Simulation summary

Q: What does LDA (VWN) give for tetragonal CaRu₂P₂ (space group I4/mmm, tetragonal) (keeping the LaRu₂P₂ lattice)?
A: The density of states within about 0.2 eV of the Fermi energy is 0.345 states/eV per atom.

Q: What does DFT-r2SCAN give for hexagonal nickel monoaluminide (space group P6̄m2, hexagonal) (keeping the TiAl lattice)?
A: The density of states within about 0.2 eV of the Fermi energy is 0.701 states/eV per atom, the average vF is 3.935 10⁵ m/s, the maximum site-projected spin moment is 0.000 μB, the direction-averaged Drude plasma frequency is 4.833 eV, the unscreened plasma energy in the basal plane is 4.009 eV and the c-axis unscreened plasma energy is 6.158 eV.

Measurements on unstrained Al (Fm-3m) find a plasma energy of 15.1 eV (Drude plasma energy) and a product of resistivity and mean free path of 7.6 10⁻¹⁶ Ω m² (single crystal, by Fuchs' model, residual resistivity against thickness).
Task: estimate the DFT-r2SCAN result for fcc aluminum (ε_[110] = +0.5%, uniaxial).
Answer: density of states within about 0.2 eV of the Fermi energy 0.350 states/eV per atom, average vF 15.41 10⁵ m/s, direction-averaged Drude plasma frequency 12.37 eV, ⟨ρλ⟩ (orientational average) 5.309 10⁻¹⁶ Ω m², E(ε) − E(0) 0.273 meV per atom and applied uniaxial stress (σ > 0 for tension) 0.833 GPa

Task: estimate the DFT-PBEsol result for PdAl (space group P213).
Answer: density of states within about 0.2 eV of the Fermi energy 0.266 states/eV per atom, polycrystalline shear modulus in the Voigt-Reuss-Hill approximation 71.63 GPa, VRH Young's modulus 188.0 GPa, elastic stiffness c11 270.2 GPa, elastic stiffness c12 115.3 GPa and elastic stiffness c44 68.01 GPa

Q: What does DFT (LDA) give for trigonal CaSn₂Sb₂ (space group P3̄m1, trigonal)?
A: The density of states within about 0.2 eV of the Fermi energy is 0.541 states/eV per atom.

Task: estimate the DFT-PBEsol result for rock-salt LaSe (space group Fm-3m).
Answer: density of states within about 0.2 eV of the Fermi energy 0.607 states/eV per atom, average vF 6.720 10⁵ m/s, direction-averaged Drude plasma frequency 5.501 eV and ⟨ρλ⟩ (orientational average) 11.73 10⁻¹⁶ Ω m²

Q: What does PW91 give for hexagonal close-packed yttrium?
A: The density of states within about 0.2 eV of the Fermi energy is 1.993 states/eV per atom and the average vF is 2.598 10⁵ m/s.

Task: estimate the DFT-r2SCAN result for hcp scandium.
Answer: density of states within about 0.2 eV of the Fermi energy 1.923 states/eV per atom, average vF 2.375 10⁵ m/s, direction-averaged Drude plasma frequency 3.792 eV, unscreened plasma energy in the basal plane 3.087 eV, c-axis unscreened plasma energy 4.907 eV and ⟨ρλ⟩ (orientational average) 9.089 10⁻¹⁶ Ω m²

Task: estimate the DFT-PBEsol result for cubic PbGe (space group F4̄3m, cubic) (keeping the SnGe lattice).
Answer: density of states within about 0.2 eV of the Fermi energy 0.127 states/eV per atom

Q: What does rev-vdW-DF2 give for AuCu3-type Pd₃Lu?
A: The density of states within about 0.2 eV of the Fermi energy is 0.620 states/eV per atom, the average vF is 3.988 10⁵ m/s, the polycrystalline shear modulus in the Voigt-Reuss-Hill approximation is 66.21 GPa, the VRH Young's modulus is 173.4 GPa, the elastic stiffness c11 is 212.8 GPa and the elastic stiffness c12 is 121.3 GPa.

Task: estimate the DFT (LDA) result for cubic zirconium monoboride.
Answer: density of states within about 0.2 eV of the Fermi energy 0.570 states/eV per atom and average vF 6.502 10⁵ m/s

Task: estimate the DFT-PBE result for cubic LiGa₂Ge (space group Fm3̄m, cubic).
Answer: density of states within about 0.2 eV of the Fermi energy 0.590 states/eV per atom